Simulation summary

| Compound | Symmetry | Case | experiment | Theory | Remark | Result |
|---|---|---|---|---|---|---|
| RuW2NbO8 | Cmmm | - | - | PBEsol | - | volume 11.0 Å³/atom |
| ScB5N6 | P-6m2 | on the lattice of AlB5N6 | - | PBE+D3(BJ) | doubtful | density of electronic states g(E) within roughly 0.4 eV on either side of the Fermi level 0.091 states/eV per atom |
| Ti5Ga4 | P63/mcm | +1% uniaxial strain along [0001] | - | optB88-vdW | - | density of electronic states g(E) within roughly 0.4 eV on either side of the Fermi level 1.101 states/eV per atom |
| CaMg2Sb2 | P-3m1 | -1.5% biaxial strain in the (0001) plane | unstrained CaMg2Sb2 (P-3m1): volume 28.51 Å³/atom (diffraction) | PET-OMAD-S+D3(BJ) (machine-learned potential) | - | volume 25.8 Å³/atom |
| Cs2AuPCl6 | P4/mmm | - | - | PET-MAD-S 1.6 (machine-learned potential) | - | C44 11.01 GPa |
| Ga2Al2SnO8 | C2/m | -1% biaxial strain in the (001) plane | - | vdW-DF2 | doubtful | harmonic mean of the directional hole effective masses 2.857 m_e |
| In2Te3 | - | 2D form, on the lattice of Sb2Te3 | - | r2SCAN | doubtful | density of electronic states g(E) within roughly 0.2 eV on either side of the Fermi level 0.243 states/eV per atom |
| cubic perovskite LaCrO3 | - | - | LaCrO3 (perovskite, Pnma): ordered moment 2.8 μB (for Cr) | WC | not the ground state | maximum atom-resolved spin moment 2.437 μ_B |
| InGa3SbAs3 | Pmm2 | - | - | PBE | - | volume 26.6 Å³/atom |
| Sr2Co2O5 | P4/mmm | spins alternating (100) planes | Sr2Co2O5 (Ima2): volume 13.36 Å³/atom (diffraction) | PBE | - | volume 12.7 Å³/atom |
| MgZnHgTe3 | Imm2 | - | - | r2SCAN | - | theoretical lowest direct bandgap 1.114 eV |
| monoclinic LiVO3 | - | - | - | PBEsol | - | volume 11.5 Å³/atom |
| double perovskite Ba2MgOsO6 | - | at 3 GPa | - | r2SCAN | - | density of electronic states g(E) within roughly 0.2 eV on either side of the Fermi level 0.414 states/eV per atom; spin polarization P close to the Fermi level 99.96 %; maximum atom-resolved spin moment 0.885 μ_B |
| CdS | P63mc | on the lattice of CdSe | unstrained CdS (P63mc): band gap 2.5 eV | r²SCAN0 | - | theoretical lowest direct bandgap 2.685 eV |
| ScAl5N6 | R3 | +1% biaxial strain in the (11-20) plane | - | LDA | - | E(ε) − E(0) 2.003 meV atom⁻¹; avg. in-plane stress (+ = tension) 3.092 GPa |
| BN | P-6m2 | +1.5% biaxial strain in the (0001) plane | unstrained BN (F-43m): volume 5.91 Å³/atom (diffraction) | GFN1-xTB (tight binding) | - | volume 9.5 Å³/atom |
| LaMn2Ni3 | P6/mmm | - | - | PBEsol | - | volume 14.7 Å³/atom |
| GeSi5N8 | Pm | +0.8% biaxial strain in the (010) plane | - | LDA | - | distance from Ge to its farthest first-shell neighbor 1.833 Å; lattice strain Δd/d0 of the (010) planes -0.331 % |
| SnSiO4 | C2 | +2.4% biaxial strain in the (010) plane | - | PBE | - | effective mass of electrons 0.64 m_e |
| Pb3HfTi2O9 | P-3m1 | - | - | MACE-MPA-0 (machine-learned potential) | - | lowest Γ-point phonon frequency excluding acoustic modes (imaginary reported as negative) -118.8 1/cm |
| InGa2N3 | P3m1 | - | - | r2SCAN | - | volume 12.8 Å³/atom |
| Hf3WO8 | Pmmm | - | - | r2SCAN | doubtful: the average over energy may be far from the value at the Fermi level itself, and can even change the other way | density of electronic states g(E) within roughly 0.4 eV on either side of the Fermi level 0.390 states/eV per atom |
| KScTi2O6 | Pmm2 | - | - | SevenNet-l3i5 (machine-learned potential) | - | lowest Γ-point phonon frequency excluding acoustic modes (imaginary reported as negative) -59.05 1/cm |
| TaPb2CGe2 | P3m1 | - | - | PET-OMat-S (machine-learned potential) | - | volume 23.4 Å³/atom |